Calculated properties

Crystal, Symmetry, Case, experiment, Theory, Remark, Result
SrBO3, P1, on the lattice of BaBO3, -, r²SCAN, -, mean distance to the nearest neighbour 1.614 Å; mean distance from the Sr site to its first shell of neighbours 2.715 Å
TiIr, Cmcm, -, -, r2SCAN+rVV10, -, energy of formation -0.95 eV/atom
OsBi2, Pnnm, -, -, BLYP, doubtful: it includes the strain energy of another functional's geometry, energy of formation 0.58 eV/atom
Mg2CdZnO4, I-42m, -, -, HSE, -, calculated band gap 2.99 eV
VW2NbC4, No. 65, -, -, optPBE-vdW, doubtful: it includes the strain energy of another functional's geometry, energy of formation -0.21 eV/atom
Ga2AlP2As, Cm, +1.6% uniaxial strain along [100], -, HSE, -, calculated band gap 2.03 eV
PbSn2ZnS4, No. 8, ε_biax = -1.5% in the (100) plane, -, PBEsol+U, -, calculated smallest direct gap 1.170 eV
RbMoTeO6, No. 149, -0.5% strain applied along the [0001] axis, -, HSE, -, density of states within about 0.2 eV of the Fermi level 0.167 states/eV per atom
Ba4Pd2CuAuP4, No. 44, -, -, LDA, -, density of states within about 0.4 eV of the Fermi level 0.341 states/eV per atom
GeO2, No. 33, -1% strain applied along the [100] axis, unstrained GeO2 (P42/mnm): volume 9.26 Å³/atom (diffraction), SevenNet-0 (machine-learned potential), -, volume 16.2 Å³/atom
ordered In0.25Al0.75Te, No. 186, -, -, LDA, -, volume 31.0 Å³/atom
CuAlSn2O6, No. 146, external pressure of 16 GPa, -, HSEsol, doubtful, calculated band gap 1.47 eV
MgScPt, No. 63, ε_biax = -3% in the (001) plane, -, GGA-PBEsol, -, "density of states within about 0.2 eV of the Fermi level 0.625 states/eV per atom; energy relative to the unstrained cell 19.25 meV/atom; mean in-plane stress, positive in tension -5.609 GPa"
Na2La2Se3S, No. 8, -, -, r²SCAN, -, volume 27.8 Å³/atom
B2Al2P3As, No. 156, -, -, GGA-PBEsol, -, energy of formation -0.17 eV/atom
Cs2FeF5, No. 123, -, -, GGA-PBEsol, -, volume 21.4 Å³/atom
Ti3O, No. 167, at the lattice parameters of Zr3O, -, r²SCAN, -, mean distance to the nearest neighbour 2.222 Å; mean distance from the Ti site to its 2 nearest neighbours 2.222 Å
Ba3Lu4O9, R-3, -, -, GGA-PBEsol, -, lowest optical phonon at the zone centre (negative if imaginary) -115.5 cm⁻¹; mean electronic relative permittivity 4.418; long-wavelength refractive index (mean over directions) 2.102; birefringence (extraordinary less ordinary index) 0.050
KF2H, No. 194, -, "KF2H (I4/mcm): refractive index 1.352 (at 589 nm, middle principal value)", r²SCAN, -, lowest optical phonon at the zone centre (negative if imaginary) 19.18 cm⁻¹; mean electronic relative permittivity 1.671; long-wavelength refractive index (mean over directions) 1.293; birefringence (extraordinary less ordinary index) 0.045
VIrCo, No. 194, -, -, MACE-MPA-0 (machine-learned potential), -, bulk modulus 264 GPa
ordered Ge0.5Si3.5C, No. 160, external pressure of 2 GPa, -, GGA-PBEsol, -, volume 15.9 Å³/atom
ordered Sc0.5Al0.5N, No. 115, external pressure of 8 GPa, -, r²SCAN, -, volume 11.9 Å³/atom
Pb3Ge3Si2, No. 25, -, -, WC, -, density of states within about 0.2 eV of the Fermi level 0.153 states/eV per atom
PbZn3S2Se2, No. 6, -, -, r²SCAN, -, lowest optical phonon at the zone centre (negative if imaginary) 34.84 cm⁻¹
Nb11Os, No. 71, external pressure of 12 GPa, -, r²SCAN, -, lattice constant a 4.549 Å; lattice constant b 6.438 Å; lattice constant c 13.60 Å; density 10.11 g/cm³; mean distance to the nearest neighbour 2.755 Å; shortest distance from Os to its first shell of neighbours 2.743 Å
Ti6In2O, No. 225, -, -, LDA, without LO-TO splitting, top optical phonon 463 cm-1
TaAu, No. 123, "superlattice, 3/3 stacking", -, rMS-RPBEl, -, density of states within about 0.4 eV of the Fermi level 0.566 states/eV per atom
RuGa2, Fddd, -, "optical gap 0.85 eV (300 K, direct)", r2SCAN-L, -, calculated band gap 0.22 eV
HfTiPd2W2, No. 44, "uniaxial [010] strain of +2.25%, laterally clamped", -, PET-OMat-S (machine-learned potential), without LO-TO splitting, top optical phonon 264 cm-1
Cd4MgBeS2Se4, No. 8, -, -, HSE, -, energy of formation -0.88 eV/atom
In3Cr2NiO6, C2/m, -, -, GGA-PBEsol, not the ground state, net moment 0.59 μB/atom
FrRb2TaO4, No. 121, ε_biax = -2% in the (001) plane, -, MN15-L, -, calculated smallest direct gap 3.292 eV